Calculated properties

* YNi4Ga in Cmmm: LDA V/N 13.1 Å^3/atom
* A15 Fe, +2.4% biaxial strain in the (001) plane: r²SCAN V/N 12.4 Å^3/atom [measured: unstrained Fe (Im-3m): volume 11.84 Å³/atom (diffraction)]
* GaAg₂BTeSe₃ in P1: PBEsol+D3 V/N 22.1 Å^3/atom
* Fe2Se3 in R-3c: GGA-PBEsol V/N 15.5 Å^3/atom
* ordered Hf₀.₅Ti₀.₅S₂ in P3̄m1: PET-MAD-S 1.6+D3(BJ) (machine-learned potential) V/N 20.7 Å^3/atom
* tantalum antimonide Ta₃Sb in Pm3̄m: BEEF-vdW V/N 18.8 Å^3/atom [measured: Ta3Sb (Pm-3n): volume 18.24 Å³/atom (diffraction)]
* Ca₄AsSeSCl in I4̄m2, -0.5% uniaxial strain along [100]: PET-MAD-S 1.6 (machine-learned potential) V/N 25.2 Å^3/atom
* AgNO₃ in R3̄c: MACE-MPA-0+D3(BJ) (machine-learned potential) V/N 13.7 Å^3/atom [measured: AgNO3 (Pbca): volume 12.97 Å³/atom (diffraction)]
* SrYAl₃Ga intermetallic in R3m: SevenNet-l3i5 (machine-learned potential) V/N 21.7 Å^3/atom
* ordered Pb₂Ge₁.₅Si₁.₅ in Imm2: GGA-PBEsol V/N 28.4 Å^3/atom
* PbCd2STe2 in P3m1: r²SCAN V/N 33.9 Å^3/atom
* Al₂CuNiPt₂Ti₂ in P4̄m2: optB86b-vdW V/N 14.2 Å^3/atom
* LaPd₂Cd intermetallic in R3̄m: SCAN+rVV10 V/N 21.7 Å^3/atom
* Mg5S4Te in I-4m2, +1% biaxial strain in the (001) plane: SG4 V/N 24.3 Å^3/atom
* InAlB2N4 in Pm: LDA V/N 8.8 Å^3/atom
* Zr₂PtS₃Te₃ in Cm: r²SCAN+D3(BJ) V/N 25.1 Å^3/atom
* Ti₃Cu₄Sn₂ intermetallic in P6̄2m: LDA V/N 15.2 Å^3/atom
* ScTi₅ intermetallic in P6̄2m: OFR2 V/N 18.0 Å^3/atom
* MnPt5 in Cmmm: PET-OMat-S (machine-learned potential) V/N 15.3 Å^3/atom
* 2H-YCuO2 in P63/mmc, +1.6% uniaxial strain along [0001]: PBEsol+U V/N 15.0 Å^3/atom
* niobium tin sulfide NbSnS₄ in C2/m: vdW-DF2 V/N 24.5 Å^3/atom
* tin cadmium selenide SnCd₄Se₅ in I4̄: LDA V/N 29.4 Å^3/atom
* AsF3 in Pna21, at 1.5 GPa: HSE06+D3(BJ) V/N 14.7 Å^3/atom
* AlGa₃As₂Sb₂ in P3m1, -2% biaxial strain in the (11-20) plane: r²SCAN V/N 25.1 Å^3/atom